Simulation summary

We ran PBEsol on tetragonal Fe4Ge (I4/m) and found that its mean spin polarisation of a current that phonons alone scatter is 73 %, its largest spin polarisation along any direction of a current that phonons alone scatter is 75 %, its size of the mean spin polarisation of a current that phonons alone scatter is 73 % and its phonon-limited resistivity at 300 K along the best direction is 16.91 μΩ cm.
We ran r2SCAN+U, with independent particles on fingerite (Cu11V6O26) (gap: own, wavelength: 248, period: 100, width: 30, height: 150) and found that its film's refractive index n at 248 nm is 2.40 and its film's extinction coefficient k at 248 nm is 1.14.
When stannite CuZn2GaSe4 (I-42m) is calculated with r2SCAN, the lattice thermal conductivity in its best direction at 300 K by the Boltzmann equation in r2SCAN is 9.94 W/(m K) and the rise in the lattice thermal conductivity in r2SCAN at 300 K with one isotope of each element is 1.72 %.
When the (100) surface of Tl2AlF5 (P4/mmm) is calculated with r2SCAN+rVV10, the surface energy is 0.18 J/m².
We ran r2SCAN on tetragonal YCo9Si4 (I4/mcm) and found that its magnetic moment is 0.72 μB per atom. As measured, it has a saturation moment per atom of 0.1143 μB (polycrystal, 2 K, magnetisation).
We ran r2SCANh on Dy2O2S (P-3m1) and found that its electronic permittivity is 4.60, its lowest optical vibration at Γ is 109 cm⁻¹ and its highest vibration at Γ, with the longitudinal shift is 569 cm⁻¹.
We ran r2SCAN on tetragonal Ti4NbIn3 (I4/mmm) and found that its redness a* less yellowness b* is -7.9.
When tetragonal Ra4Zr3TiO12 (P4/mmm) is calculated with G0W0 with spin-orbit coupling, the computed band gap is 3.42 eV.
When eta-Hf3N2 (R-3m) is calculated with anisotropic Eliashberg theory in r2SCAN, the superconducting temperature by anisotropic Eliashberg theory in r2SCAN is 0.0 K.
When Ba2FeO3Br (P4/nmm) is calculated with r2SCAN+U+rVV10, the magnetic moment is 0.00 μB per atom.
We ran r2SCAN with independent particles and HSE06's gap, at long wavelengths on chalcopyrite LiAlTe2 and found that its long-wave birefringence by independent particles is 0.015 and its long-wave refractive index by independent particles is 2.39.
When a (010) slab of orthorhombic ZnAl2GeN4 (Pmn21) is calculated with r2SCAN, the surface energy is 1.98 J/m².
When pseudobrookite-type Al2TiO5 (temperature: 300, grain: 20, mass of: Ti, mass: 183.8) is calculated with Boltzmann equation in r2SCAN, with Ti's mass set to 183.8, the mean lattice thermal conductivity in grains of 20 nm at 300 K by the Boltzmann equation in r2SCAN, with one element's mass changed is 3.57 W/(m K).
We ran r2SCAN on monoclinic CaSeO3 (P21/c) and found that its shear modulus is 36 GPa and its Young's modulus is 91 GPa.
We ran r2SCAN on orthorhombic Rb3Au7 (Cmmm) and found that its computed band gap is 0.00 eV.
We ran r2SCAN on orthorhombic Ba3Al2P4 (Pnma) and found that its bulk modulus is 45 GPa.